Simulation summary

1. thenardite (Na2SO4), +1% [100] uniaxial strain: LDA volume 11.9 Å³ per atom; vs experiment: unstrained Na2SO4 (Fddd): volume = 12.67 Å³/atom (diffraction)